{"formula": "Ca2PbSnPo3Te (0 1 0) surface", "sg": "Pmmm, No. 47", "xc": "r2SCAN+rVV10", "surface formation energy [J/m^2]": 0.4}
{"formula": "AuGaHfS4", "sg": "Imma, No. 74", "xc": "r2SCAN+rVV10", "net magnetic moment μ [Bohr magnetons per atom]": 0.0}
{"formula": "zinc-blende SnSi", "case": "spin-restricted", "xc": "r²SCAN", "V/N [Å³ per atom]": 27}
{"formula": "LaMoN3", "sg": "Pna21", "xc": "r²SCAN", "optical dielectric constant calculated with r2SCAN": 8.56}
{"formula": "SrHfS4 (1 1 2) surface", "sg": "P4_2/mmc, No. 131", "xc": "r2SCAN+rVV10", "remark": "perhaps lowered by a distortion", "surface formation energy [J/m^2]": 0.4}
{"formula": "MgGaAt5", "sg": "C2/m", "xc": "r2SCAN+rVV10", "E_f [eV atom⁻¹]": -0.5}
{"formula": "ScHf(CN2)2N", "sg": "C2/m, No. 12", "xc": "r2SCAN+rVV10", "V/N [Å³ per atom]": 13}
{"formula": "Co2Pt8Be7Ga3", "sg": "Pmmm", "case": "compare: mixture", "xc": "BEEF-vdW against the same mixture relaxed again", "E(compound) − E(competing-phase mixture) in BEEF-vdW [meV per atom]": 40}
{"formula": "CoPd3Se", "sg": "P2_1, No. 4", "xc": "r²SCAN", "modulus of rigidity [GPa]": 30, "elastic modulus [GPa]": 83}
{"formula": "Li2FeO3", "sg": "C2/m", "xc": "r2SCANh", "net magnetic moment μ [Bohr magnetons per atom]": 0.0}
{"formula": "Cs3Cd2VS6", "sg": "C2/c", "xc": "r2SCAN+rVV10", "modulus of rigidity [GPa]": 7, "elastic modulus [GPa]": 18}
{"formula": "Co2SiB", "sg": "P2_1, No. 4", "xc": "r²SCAN", "remark": "the crystal is unstable", "energy released in the reaction with solid sulfur [eV per S atom]": 1.03}
{"formula": "Na4Ga2S5 (1 0 -2) surface", "sg": "P2_1/c, No. 14", "xc": "r²SCAN", "IP [eV]": 4.4}
{"formula": "ZnWN2", "sg": "R3m, No. 160", "xc": "HSE", "αV/3 (300 K, full QHA, HSE06) [ppm/K]": 5.0, "absolute ratio of negative- to positive-Grüneisen mode contributions to thermal expansion at 300 K (HSE06) [%]": 0.00}
{"formula": "cubic WC", "xc": "r²SCAN", "V/N [Å³ per atom]": 10, "observed": "WC (P-6m2): volume 10.32 Å³/atom (diffraction)"}
{"formula": "alpha-quartz SiO2", "sg": "P3221", "xc": "r²SCAN", "E_f [eV atom⁻¹]": -3.0, "observed": "formation enthalpy -910.94 kJ/mol (alpha quartz)"}
{"formula": "CuInAlTe4", "sg": "P4/nmm, No. 129", "xc": "r2SCAN+rVV10", "calculated Eg [eV]": 0.0}
{"formula": "CoNi4", "sg": "R-3m", "xc": "r²SCAN", "mass per unit volume [g/cm^3]": 9.24, "ΔE vs. competing phases [meV per atom]": 14, "cohesion energy [eV atom⁻¹]": 4.66, "density of states at the Fermi level [per eV per atom]": 1.17}
{"formula": "HfMnP", "sg": "Pnma", "case": "(101) surface", "xc": "r²SCAN", "vacuum work function [eV]": 3.8}
{"formula": "Co2Si3", "sg": "P-3m1, No. 164", "xc": "r²SCAN", "V/N [Å³ per atom]": 12}
{"formula": "La12CoNi6", "sg": "Im-3, No. 204", "xc": "r²SCAN", "E_f [eV atom⁻¹]": -0.2}
{"formula": "CuCl2", "sg": "I-42d, No. 122", "xc": "r2SCAN+U", "modulus of rigidity [GPa]": 9, "elastic modulus [GPa]": 21}
{"formula": "V3Fe3Sn4", "sg": "P-1, No. 2", "xc": "r²SCAN", "mass per unit volume [g/cm^3]": 7.55, "ΔE vs. competing phases [meV per atom]": 92, "cohesion energy [eV atom⁻¹]": 4.11, "density of states at the Fermi level [per eV per atom]": 0.42}
{"formula": "CoO", "sg": "P4_2/mmc, No. 131", "xc": "r2SCAN+U", "calculated Eg (direct) [eV]": 0.58}
{"formula": "MnTcF6", "sg": "P2/c, No. 13", "xc": "r²SCAN", "maximum atomic magnetic moment μ_max [μ_B]": 4.03, "magnetization [T]": 0.00, "energy gain of the FM state over the most stable alternative spin configuration [meV per magnetic atom]": -57}
{"formula": "Be2SiSe4", "sg": "I-4", "xc": "r2SCAN+rVV10", "mass per unit volume [g/cm^3]": 4.34, "ΔE vs. competing phases [meV per atom]": 44, "cohesion energy [eV atom⁻¹]": 4.05}
{"formula": "Cs4CaCr3I12", "sg": "Im-3, No. 204", "xc": "HSE", "calculated Eg [eV]": 1.7}
{"formula": "CaCuMn2Tc4O12", "sg": "Immm, No. 71", "xc": "r2SCAN+U", "mass per unit volume [g/cm^3]": 6.07, "ΔE vs. competing phases [meV per atom]": 34}
{"formula": "MgPd5P4", "sg": "P4/mbm, No. 127", "xc": "r2SCAN+rVV10", "net magnetic moment μ [Bohr magnetons per atom]": 0.0}
{"formula": "FePd2Se2", "sg": "Ibam, No. 72", "xc": "GGA-PBEsol", "bulk modulus K [GPa]": 134}
{"formula": "Co2Au2Se5", "sg": "C2/m, No. 12", "xc": "r2SCAN+rVV10", "mass per unit volume [g/cm^3]": 8.09, "ΔE vs. competing phases [meV per atom]": 115, "cohesion energy [eV atom⁻¹]": 3.60, "density of states at the Fermi level [per eV per atom]": 0.42}
{"formula": "Sn2GeAs4", "sg": "C2/m", "xc": "r2SCAN+rVV10", "V/N [Å³ per atom]": 28}